DFT results

PBEsol+D3 gives alpha-quartz SiO2 (space group P3121) a V/N of 12 Å³/atom. When SiO2 (P3121) is measured, the volume is 12.56 Å³/atom (298 K, diffraction).
PW91 predicts that sodium cadmium silicide (NaCdSi) (space group #129) has a density of states within about 0.2 eV of the Fermi energy of 0.397 states/eV per atom.